First-principles data

Formula & Symmetry & System & Theory & Volume [Å³ per atom] & experiment \\
\hline
monoclinic TcO2 & - & - & PBE & 11 & - \\
W2Mo2Se3Te5 & Pm & -1.5% biaxial strain in the (001) plane & PBE+D3(BJ) & 23 & - \\
AlSc2InN4 & I4/mmm & - & PBE & 11 & - \\
CaSn4O8 & R-3m & - & CHGNet 0.3.0 (machine-learned potential) & 17 & - \\
LuNi4Sn & F-43m & +1.5% biaxial strain in the (001) plane & PBE & 14 & unstrained LuNi4Sn (F-43m): volume = 14.18 Å³/atom (diffraction) \\
Ta3SnS6 (tantalum tin sulfide) & P6_3/mcm, No. 193 & - & CHGNet 0.3.0 (machine-learned potential) & 21 & - \\
FeCoNi2B2 (iron cobalt nickel boride) & Fmm2, No. 42 & - & PET-OMat-S (machine-learned potential) & 9 & - \\
Mg2AgCd & Fm-3m & at 4 GPa & PBEsol & 18 & - \\
GaAlN2 (gallium aluminum nitride) & R-3m, No. 166 & - & PBEsol & 9 & - \\
BaSrZr2O6 & Imm2 & - & r²SCAN+rVV10 & 14 & - \\
Pt & Fm-3m & - & GFN1-xTB (tight binding) & 17 & volume = 15.08 Å³/atom (diffraction) \\
Ge3Si & P-4m2, No. 115 & uniaxial strain ∥ [100]: +1.5% & PET-OMat-S (machine-learned potential) & 23 & - \\